Simulation summary

PET-OMat-S (machine-learned potential) predicts that VMoSi2Ge2 in Cm has a formation energy from the elements of -0.26 eV per atom. DFT (LDA) gives NbTi2Mo3 in Amm2 a DOS within ~0.2 eV of E_F of 1.241 states/eV per atom. hybrid DFT (HSE06) gives YCu3Si2 in Cmmm a cell volume per atom of 14.8 Å^3/atom. DFT (LDA) predicts that Mn3Pt in R-3m has a magnetic moment of 0.31 μ_B/atom. hybrid DFT (HSE06) predicts that TaNbGe in Fmmm (cell parameters taken from TaNbSi) (remark: without LO-TO splitting) has a maximum zone-center phonon frequency (no LO-TO splitting) of 340 cm^-1. PET-OMat-S (machine-learned potential) predicts that Pd2AuAl3 in P4/mmm has a Hill shear modulus of 34.10 GPa, a Young's modulus (Voigt–Reuss–Hill average) of 94.56 GPa, a C11 of 161.1 GPa, a C12 of 127.3 GPa, a C13 of 128.9 GPa and a C33 of 159.0 GPa. DFT (PBEsol) predicts that Mn3BiI3 in Pm (remark: not the ground state) has a cell volume per atom of 34.6 Å^3/atom. hybrid DFT (HSE06) predicts that ScTaTiFe3 in I4/mmm has a theoretical electronic band gap of 0.00 eV. r2SCAN-L predicts that Y4AgAl3 in I4/mmm has a cell volume per atom of 23.5 Å^3/atom. MGGAC predicts that titanium trisulfide (TiS3) in Cmcm ((010)-plane biaxial strain: +1.5%) has a theoretical lowest direct bandgap of 0.682 eV. In experiments on unstrained TiS3 (P21/m), the band gap is 0.9 eV (77 K, photocurrent spectroscopy). r2SCAN+SOC gives ScLa2Al2 in Cmmm (remark: doubtful: it includes the strain energy of another functional's geometry) a formation energy from the elements of -0.24 eV per atom. DFT (PBEsol) gives NiPt2Co in P4/mmm a cell volume per atom of 12.9 Å^3/atom. TASK predicts that Ca2SnTe3 in Immm has an effective mass of electrons of 0.13 m₀. HSE12 predicts that InGa3N4 in I-42m has a theoretical electronic band gap of 2.53 eV. In the lab, InGa3N4 (alloy, P63mc) shows a band gap of 2.55 eV (film, 105 nm, 295 K, optical transmission). DFT (r2SCAN) gives niobium pentoxide (Nb2O5) in C2/m a cell volume per atom of 17.4 Å^3/atom. Experiment gives it a volume of 14.64 Å³/atom (diffraction). DFT (r2SCAN) predicts that LaAgPt2Al2 in Cccm (remark: doubtful: the cell and its end members may not have kept one structure) has a ΔE_mix vs. P6/mmm LaAg3Al2 and P6/mmm LaPt3Al2 of 24.68 meV/atom. DFT (PBEsol) predicts that Ni5In in P-62m has a magnetic moment of 0.23 μ_B/atom. DFT (r2SCAN) gives YTiPdCu in F-43m a magnetic moment of 0.46 μ_B/atom. hybrid DFT (HSE06) predicts that Pt3Cd in Cmmm has a theoretical electronic band gap of 0.00 eV. HISS gives Sr3TaVO8 in R3m an effective mass of electrons of 4.13 m₀. DFT (PBEsol) gives defect chalcopyrite cadmium thioaluminate (remark: doubtful) a directionally averaged hole effective mass (harmonic mean) of 2.123 m₀. Hartree-Fock predicts that MgZn7S7Se in P3m1 (cell parameters taken from CdZn7S7Se) has a theoretical electronic band gap of 9.01 eV. hybrid DFT (HSE06) gives MgAuGaSe3 in Cm a theoretical density of 5.791 g/cm³, a mean nearest-neighbor separation of 2.452 angstrom, a lattice constant a of 13.63 angstrom, a lattice parameter b of 4.115 angstrom, a unit-cell parameter c of 5.990 angstrom and a cell angle beta (conventional cell) of 115.7 °. TPSS predicts that TiVMoIr in F-43m has a formation energy from the elements of -0.53 eV per atom. rVV10 predicts that Ge3InGaTe6 in R3m has a formation energy from the elements of -0.16 eV per atom. vdW-DF3-opt1 gives 2H-YCuO2 in P63/mmc ((10-10)-plane biaxial strain: +1.6%) a theoretical electronic band gap of 2.64 eV. As measured, unstrained YCuO2 (phase not stated) has an optical gap of 3.5 eV. MACE-MPA-0 (machine-learned potential) predicts that Ti3S in R-3c (remark: without LO-TO splitting) has a maximum zone-center phonon frequency (no LO-TO splitting) of 425 cm^-1. r2SCAN+D3(BJ) gives Ga4TeSe2S in Pm an avg. NN distance at the Ga site (4 neighbors) of 2.466 angstrom. hybrid DFT (HSE06) gives Al3GaP3As in Pmm2 a theoretical electronic band gap of 2.07 eV. v2-sregTM predicts that ReSeTe in P3m1 has a DOS within ~0.2 eV of E_F of 0.776 states/eV per atom and an average electron speed at the Fermi level of 3.430 10⁵ m/s. hybrid DFT (HSE06) gives MgZn2O3 in I4/mmm ((001)-plane biaxial strain: +1.5%) a theoretical electronic band gap of 3.29 eV. Experimentally, MgZn2O3 (alloy, P63mc) has a band gap of 3.99 eV (film, optical transmission). GFN1-xTB (tight binding) predicts that ruthenium(III) oxide (Ru2O3) in R-3c has a cell volume per atom of 11.2 Å^3/atom.